r2SCAN+rVV10 predicts that dehydroxylated pyrophyllite (Al2Si4O11) has a volume of 12.8 Å³/atom. In the lab, it shows a volume of 13.02 Å³/atom (diffraction).
hybrid DFT (HSE06) predicts that orthorhombic nickel bismuth telluride NiBiTe [Pmn2_1, no. 31] has a volume of 22.9 Å³/atom.
hybrid DFT (HSE06) gives tetragonal ordered GeS0.5Te0.5 [I-42d, no. 122] a volume of 25.8 Å³/atom.
DFT (r2SCAN) gives HfNbTi2C4 [P2/m] a volume of 11.0 Å³/atom.
DFT (LDA) predicts that hexagonal niobium sulfide NbS [P-6m2, no. 187] has a volume of 14.9 Å³/atom. In experiments on NbS (P-6m2), the volume is 15.55 Å³/atom (diffraction).
DFT (r2SCAN) predicts that tetragonal cesium copper gold iodide Cs2CuAuI6 [I4/mmm, no. 139] has a volume of 41.3 Å³/atom.
DFT-PBEsol predicts that orthorhombic iron platinum boride Fe3PtB2 [Fmm2, no. 42] has a volume of 9.7 Å³/atom.
rev-vdW-DF2 predicts that orthorhombic CsKNaLiTe2 [Pmm2, no. 25] has a volume of 36.0 Å³/atom.
r2SCAN+rVV10 predicts that monoclinic ordered TiSe1.75S0.25 [Cm, no. 8] has a volume of 22.1 Å³/atom.
TM predicts that rhombohedral Nb-Mo compound Nb2Mo3 [R-3m, no. 166] has a volume of 16.4 Å³/atom.
DFT-PBEsol predicts that KMgAuSe2 [P2/c] has a volume of 26.8 Å³/atom.
B3LYP+SOC predicts that hexagonal RbAlPH [P6_3mc, no. 186] (under biaxial strain of +3% in the (0001) plane) has a volume of 23.4 Å³/atom.
HSE12s+SOC predicts that cubic Pt-Rh compound Pt3Rh [Pm-3m, no. 221] (under 2 GPa pressure) has a volume of 14.5 Å³/atom.
r2SCAN+rVV10 predicts that orthorhombic LaCo2SbAs [Fmm2, no. 42] has a volume of 18.6 Å³/atom.
rev-vdW-DF2 predicts that tetragonal Sr-Mg-Cu compound SrMgCu [P4/nmm, no. 129] has a volume of 25.9 Å³/atom.
HISS gives Ba3MgAg2 [P4/mmm] a volume of 38.0 Å³/atom.
DFT (r2SCAN) predicts that triclinic OsSi4Sb4 [P1, no. 1] has a volume of 23.0 Å³/atom.
PET-MAD-S 1.6+D3(BJ) (machine-learned potential) predicts that triclinic SiGe3S6Se2 [P1, no. 1] (remark: doubtful: it relaxed to a cell whose proportions differ from the given one's by over 8%) has a volume of 27.1 Å³/atom.
rMS-RPBEl gives cubic Nb-W compound NbW [Fd-3m, no. 227] a volume of 16.6 Å³/atom.
PET-MAD-S 1.6 (machine-learned potential) gives Cd4S2SeTe [I-42m] a volume of 28.5 Å³/atom.
DFT-PBEsol predicts that Mg2Cd4SeTe5 [P3m1] has a volume of 32.8 Å³/atom.
DFT (r2SCAN) gives hexagonal ordered TaAs0.4P0.6 [P-6m2, no. 187] a volume of 16.4 Å³/atom.
SevenNet-0 (machine-learned potential) predicts that monoclinic yttrium indium bismuth oxide Y3In3Bi2O14 [C2, no. 5] has a volume of 13.9 Å³/atom.
PET-MAD-S 1.6 (machine-learned potential) predicts that AlBN2 [P-4m2] has a volume of 8.0 Å³/atom.